DFT results

- LiCaGaF6 (P-31c): DFT (r2SCAN) volume 12.1 Å³/atom
- tetragonal K₂TiNiAs₂ (P4̄m2): r²SCAN+rVV10 volume 22.8 Å³/atom
- tetragonal lanthanum niobate (I4₁/amd): DFT (r2SCAN) volume 16.5 Å³/atom; vs experiment: LaNbO4 (C2/c): volume 13.95 Å³/atom (diffraction)
- orthorhombic PdAgPb₂Bi₂ (F222): DFT (r2SCAN) volume 25.2 Å³/atom
- rhombohedral Nb₂CS₂ (R3̄m): DFT (r2SCAN) volume 16.6 Å³/atom; vs experiment: volume 15.76 Å³/atom (diffraction)
- tetragonal LiAgBr₂ (I4̄2d): r²SCAN+rVV10 volume 26.7 Å³/atom
- Li5Tl2Pb4 (Immm): r²SCAN+rVV10 volume 22.4 Å³/atom
- cubic CsZn₄As₃ (P4̄3m): DFT (r2SCAN) volume 26.4 Å³/atom; vs experiment: CsZn4As3 (P4/mmm): volume 23.08 Å³/atom (200 K, diffraction)
- rhombohedral Y₃Pt₂ (R3̄): DFT (r2SCAN) volume 24.3 Å³/atom
- ScTi2Nb3In2 (P4/mmm): r²SCAN+rVV10 volume 19.0 Å³/atom
- Ra3Au2 (R-3): DFT (r2SCAN) volume 41.7 Å³/atom
- orthorhombic PdPt₂CdIn₂ (Cmmm): r²SCAN+rVV10 volume 20.1 Å³/atom
- Pd9HgTlPb (I4mm): DFT (r2SCAN) volume 16.5 Å³/atom
- monoclinic Sr₃As₂O₂Te₄ (C2): r²SCAN+rVV10 volume 27.1 Å³/atom
- Pb2ThSe4 (I-42d): r²SCAN+rVV10 volume 26.6 Å³/atom
- Hg24Pb17Se11 (Amm2): DFT (r2SCAN) volume 28.4 Å³/atom